[GGA-PBE] MnNi2 in I4/mmm: computed band-gap energy = 0.00 eV
[PW91] WIrO4 in Cmmm: minimum optical phonon frequency ω_min at the Γ point (imaginary modes negative) = 111.7 cm-1
[PET-OMat-S (machine-learned potential)] Ta2NbMoP4 in Pm: minimum optical phonon frequency ω_min at the Γ point (imaginary modes negative) = 108.2 cm-1
[PET-OMAD-S (machine-learned potential)] In2NAs in P3m1, -0.5% biaxial strain in the (10-10) plane: volume = 21.3 A^3/atom
[GGA-PBEsol] CoCuSi2 in Pmc21, +2% biaxial strain in the (001) plane (remark: doubtful): total energy per atom referenced to zero strain = 6.996 meV per atom
[GGA-PBE] Hf2ZrTiO8 in P2, -0.8% uniaxial strain along [001]: CBM effective mass = 0.95 m₀
[GGA-PBE] cubic PbVO3 in Pm-3m, no spin: density of states within about 0.4 eV of the Fermi energy = 0.385 states/eV per atom
[MACE-MPA-0+D3(BJ) (machine-learned potential)] MgZnO2 in P3m1, +1.2% biaxial strain in the (0001) plane: total energy per atom referenced to zero strain = 2.136 meV per atom, average in-plane stress (σxx + σyy)/2 (tensile > 0) = 2.315 GPa
[HSE06 hybrid DFT] NaCrSe2 in R-3m: largest local magnetic moment (spin contribution) = 3.248 μ_B [experimental value: ordered moment 2.36 μB (for Cr, powder neutron diffraction)]
[r2SCAN meta-GGA] HgZn2SeTe2 in P3m1, +1.5% biaxial strain in the (10-10) plane: computed lowest direct band-gap energy E_dir = 0.351 eV
[GGA-PBE] Ba2SrTi3O9 in Pmm2: unit-cell parameter a = 3.964 Å, unit-cell parameter b = 11.89 Å, c-axis lattice parameter = 4.135 Å, mass density = 5.536 g/cm³, mean nearest-neighbour distance = 2.075 Å
[GGA-PBE] rock-salt HfC in Fm-3m: Poisson's ratio (Voigt–Reuss–Hill average) = 0.191, longitudinal wave speed cL in a polycrystal = 6.316 km/s, polycrystalline transverse sound velocity = 3.902 km/s, elastic Debye temperature θD = 554.8 K [experimental value: Poisson's ratio 0.16, Debye temperature 549 K (calorimetric, per gram-atom basis, average or preferred value, low-temperature heat capacity)]
[PBE+D3(BJ)] MoTe4Br in P-1, at 4 GPa: CBM effective mass = 0.24 m₀
[r2SCAN meta-GGA] Sn3Ge2SiN8 in Pm, +2% biaxial strain in the (001) plane: total energy per atom referenced to zero strain = 8.158 meV per atom, average in-plane stress (σxx + σyy)/2 (tensile > 0) = 4.790 GPa
[PBE+U] CaTi2Cr2O9 in Pmmn: total magnetic moment per atom = 0.29 Bohr magnetons per atom
[GGA-PBE] MgZnNI in R3m, at 16 GPa: unit-cell parameter a = 3.371 Å, c-axis lattice parameter = 18.05 Å, mass density = 6.465 g/cm³, mean nearest-neighbour distance = 2.317 Å, shortest Zn nearest-neighbour distance = 2.126 Å, longest Zn–X distance (X = first-shell neighbor) = 2.126 Å
[GW (G0W0 from PBE)] MgO (magnesium oxide), +3% biaxial strain in the (001) plane: computed lowest direct band-gap energy E_dir = 6.650 eV [experimental value: unstrained MgO (Fm-3m): band gap 7.8 eV]
[revPBE] MgCdSSe in Pmm2: compression modulus = 45 GPa
[PBE+D3(BJ)] SnSeS in P-3m1: c33 = 29.97 GPa, c44 = 11.12 GPa, Poisson's ratio (Voigt–Reuss–Hill average) = 0.245
[GGA-PBE] CoNiCuGa in F-43m: computed band-gap energy = 0.00 eV
[GGA-PBE] CoO (cobalt(II) oxide) in R-3m, on the lattice of MnO: mean nearest-neighbour distance = 2.218 Å, Co-site bond length averaged over the 6 nearest neighbours = 2.218 Å
[GGA-PBEsol] HfSiO4 (hafnium silicate) in P2, +1.5% shear strain between [001] and [010]: computed lowest direct band-gap energy E_dir = 4.731 eV
[MACE-MPA-0 (machine-learned potential)] In6AlP7 in I-4m2, +1.5% biaxial strain in the (001) plane: volume = 26.0 A^3/atom
[r²SCAN+rVV10] Zr3SSe3Te2, two-dimensional (2D) nanosheet: electron affinity χ = 4.94 eV
[GGA-PBEsol] MgZnSSe in P3m1: computed lowest direct band-gap energy E_dir = 1.792 eV
[GGA-PBE] HfZr3O8 in I-42m: volume = 11.4 A^3/atom
[PET-MAD-S 1.6 (machine-learned potential)] Cu2InGaSe4 in I-4, -1% biaxial strain in the (001) plane: total energy per atom referenced to zero strain = 0.908 meV per atom, average in-plane stress (σxx + σyy)/2 (tensile > 0) = -0.631 GPa
[GGA-PBEsol] RhCu in Cm: density of states within about 0.4 eV of the Fermi energy = 1.073 states/eV per atom
[GGA-PBE] CoCu2Al2 in R3m, +1% biaxial strain in the (0001) plane: density of states within about 0.2 eV of the Fermi energy = 0.659 states/eV per atom, spin polarization near the Fermi level = -36.62 %, largest local magnetic moment (spin contribution) = 1.021 μ_B, total energy per atom referenced to zero strain = 1.653 meV per atom, average in-plane stress (σxx + σyy)/2 (tensile > 0) = 2.119 GPa
[GGA-PBE] Zn2GeSiN4 in P21, -3% uniaxial strain along [100]: unit-cell parameter a = 5.236 Å, unit-cell parameter b = 5.171 Å, c-axis lattice parameter = 6.478 Å, mass density = 5.443 g/cm³, mean nearest-neighbour distance = 1.848 Å, shortest Ge nearest-neighbour distance = 1.855 Å
[GW (G0W0 from PBE)] YGaAlN3 in Cm: computed band-gap energy = 3.50 eV
[rev-vdW-DF2] BaGeF2I2 in R-3m: E_form = -1.73 eV per atom